DFT results

We ran DFT-r2SCAN on Ag2Au4Cd2Li (#8) and found that its theoretical density is 12.96 g/cm³, its average distance from each atom to its closest neighbor is 2.825 Å, its lattice constant a is 12.58 Å, its cell length b is 4.083 Å, its c is 6.521 Å and its conventional-cell β is 109.0 deg.
When YbAu3 (Pmmn) is calculated with DFT-r2SCAN, the theoretical density is 16.18 g/cm³.
When Rb2ScAlF4Cl4 (I4/mmm) is calculated with DFT-r2SCAN, the theoretical density is 3.023 g/cm³, the average distance from each atom to its closest neighbor is 2.272 Å, the lattice constant a is 5.475 Å, the c is 16.88 Å, the mean nearest-neighbour (NN) distance of scandium for a coordination number of 4 is 2.050 Å and the mean nearest-neighbour (NN) distance of aluminum for a coordination number of 4 is 1.821 Å.
We ran DFT-r2SCAN on W2Pt6CuAg3 (I4mm) and found that its theoretical density is 17.16 g/cm³, its average distance from each atom to its closest neighbor is 2.732 Å, its lattice constant a is 3.963 Å, its c is 23.73 Å, its mean nearest-neighbour (NN) distance of copper for a coordination number of 12 is 2.792 Å and its mean nearest-neighbour (NN) distance of silver for a coordination number of 12 is 2.840 Å.
When Fe12Nb3Ta (#229) is calculated with DFT-PBEsol, the theoretical density is 9.868 g/cm³, the average distance from each atom to its closest neighbor is 2.560 Å, the lattice constant a is 7.245 Å, the mean nearest-neighbour (NN) distance of niobium for a coordination number of 12 is 2.561 Å and the mean nearest-neighbour (NN) distance of tantalum for a coordination number of 12 is 2.563 Å.
We ran DFT-r2SCAN on TlGa3S4 (I422) and found that its theoretical density is 4.956 g/cm³, its average distance from each atom to its closest neighbor is 2.489 Å, its lattice constant a is 7.711 Å, its c is 6.107 Å, its mean nearest-neighbour (NN) distance of thallium for a coordination number of 4 is 3.168 Å and its mean nearest-neighbour (NN) distance of gallium for a coordination number of 4 is 2.590 Å.
We ran DFT-PBEsol on Co4Ni5Rh2 (#1) and found that its theoretical density is 9.990 g/cm³, its average distance from each atom to its closest neighbor is 2.451 Å, its lattice constant a is 4.336 Å, its cell length b is 5.594 Å, its c is 5.611 Å and its mean nearest-neighbour (NN) distance of rhodium for a coordination number of 12 is 2.523 Å.
When Co2Ni5Pd2 (#12) is calculated with DFT-r2SCAN, the theoretical density is 9.864 g/cm³, the average distance from each atom to its closest neighbor is 2.464 Å, the lattice constant a is 10.75 Å, the cell length b is 3.622 Å, the c is 5.688 Å and the conventional-cell β is 108.4 deg.
We ran DFT-HSE06 on As2LaScTe2 (#31) and found that its theoretical density is 6.456 g/cm³, its average distance from each atom to its closest neighbor is 2.850 Å, its lattice constant a is 4.028 Å, its cell length b is 7.611 Å, its c is 9.882 Å and its mean nearest-neighbour (NN) distance of scandium for a coordination number of 9 is 3.026 Å.
We ran DFT-r2SCAN on GeNiRhSi3 (#6) and found that its theoretical density is 6.072 g/cm³, its average distance from each atom to its closest neighbor is 2.374 Å, its lattice constant a is 6.795 Å, its cell length b is 3.943 Å, its c is 6.874 Å and its conventional-cell β is 109.0 deg.
When CdMg3ZnO5 (P1) is calculated with DFT-r2SCAN, the theoretical density is 4.357 g/cm³, the average distance from each atom to its closest neighbor is 1.990 Å, the lattice constant a is 4.675 Å, the cell length b is 5.689 Å, the c is 5.697 Å and the mean nearest-neighbour (NN) distance of zinc for a coordination number of 4 is 1.991 Å.
We ran DFT-r2SCAN on Fe2Pb3V (#65) and found that its theoretical density is 10.33 g/cm³, its average distance from each atom to its closest neighbor is 2.762 Å, its lattice constant a is 5.454 Å, its cell length b is 9.905 Å, its c is 4.666 Å and its mean nearest-neighbour (NN) distance of lead for a coordination number of 6 is 2.822 Å.
When Ba4CrCuF12 (C2/m) is calculated with DFT-HSE06, the theoretical density is 5.097 g/cm³, the average distance from each atom to its closest neighbor is 2.213 Å, the lattice constant a is 6.112 Å, the cell length b is 15.56 Å, the c is 6.116 Å and the conventional-cell β is 90.01 deg.
We ran DFT-HSE06 on AlGaMgSe2Te2 (#5) and found that its theoretical density is 4.363 g/cm³, its average distance from each atom to its closest neighbor is 2.498 Å, its lattice constant a is 8.342 Å, its cell length b is 11.23 Å, its c is 5.938 Å and its conventional-cell β is 133.1 deg.
We ran DFT-HSE06 on Hf2N4Sn (#63) and found that its theoretical density is 10.52 g/cm³, its average distance from each atom to its closest neighbor is 2.147 Å, its lattice constant a is 3.082 Å, its cell length b is 10.22 Å, its c is 10.66 Å and its mean nearest-neighbour (NN) distance of tin for a coordination number of 6 is 2.285 Å.
We ran DFT-PBEsol on Fe8Pt (#139) and found that its theoretical density is 10.15 g/cm³, its average distance from each atom to its closest neighbor is 2.415 Å, its lattice constant a is 8.564 Å, its c is 2.863 Å and its mean nearest-neighbour (NN) distance of iron for a coordination number of 12 is 2.587 Å.
When Ag3Sn (#63) is calculated with DFT-r2SCAN, the theoretical density is 9.559 g/cm³, the average distance from each atom to its closest neighbor is 2.840 Å, the lattice constant a is 3.011 Å, the cell length b is 11.00 Å, the c is 9.276 Å and the mean nearest-neighbour (NN) distance of silver for a coordination number of 8 is 2.930 Å. When Ag3Sn (Pmmn) is measured, the density is 9.83 g/cm³ (aged filings).
When MgHgZn2Se3S (Cm) is calculated with DFT-HSE06, the theoretical density is 5.276 g/cm³, the average distance from each atom to its closest neighbor is 2.455 Å, the lattice constant a is 15.24 Å, the cell length b is 4.106 Å, the c is 7.091 Å and the conventional-cell β is 117.6 deg.
We ran DFT-PBEsol on Co6Fe4Ni5Pd (#1) and found that its theoretical density is 9.296 g/cm³, its average distance from each atom to its closest neighbor is 2.452 Å, its lattice constant a is 4.955 Å, its cell length b is 4.993 Å, its c is 8.250 Å and its mean nearest-neighbour (NN) distance of nickel for a coordination number of 12 is 2.483 Å.
When HfTe3Ti2 (#190) is calculated with DFT-r2SCAN, the theoretical density is 8.217 g/cm³, the average distance from each atom to its closest neighbor is 2.821 Å, the lattice constant a is 6.433 Å, the c is 7.409 Å, the mean nearest-neighbour (NN) distance of titanium for a coordination number of 6 is 2.828 Å and the mean nearest-neighbour (NN) distance of hafnium for a coordination number of 6 is 2.846 Å.
We ran DFT-PBEsol on sodium yttrium chloride (Na3YCl6) (#148) and found that its theoretical density is 2.345 g/cm³, its average distance from each atom to its closest neighbor is 2.663 Å, its lattice constant a is 7.013 Å and its mean nearest-neighbour (NN) distance of sodium for a coordination number of 6 is 2.828 Å. In the lab, it shows a = 6.973, c = 18.684 Å (diffraction structure refinement).
We ran DFT-HSE06 on La3O3Se (#148) and found that its theoretical density is 5.940 g/cm³, its average distance from each atom to its closest neighbor is 2.506 Å, its lattice constant a is 7.029 Å, its c is 21.32 Å and its mean nearest-neighbour (NN) distance of selenium for a coordination number of 6 is 3.113 Å.
We ran DFT-r2SCAN on Al3Cd4GaY4 (#44) and found that its theoretical density is 5.819 g/cm³, its average distance from each atom to its closest neighbor is 2.864 Å, its lattice constant a is 4.651 Å, its cell length b is 14.52 Å, its c is 8.081 Å and its mean nearest-neighbour (NN) distance of aluminum for a coordination number of 3 is 2.688 Å.
We ran DFT-HSE06 on Ba3TaN3 (Cmcm) and found that its theoretical density is 6.495 g/cm³, its average distance from each atom to its closest neighbor is 2.306 Å, its lattice constant a is 9.419 Å, its cell length b is 11.64 Å, its c is 5.920 Å and its mean nearest-neighbour (NN) distance of barium for a coordination number of 4 is 2.896 Å.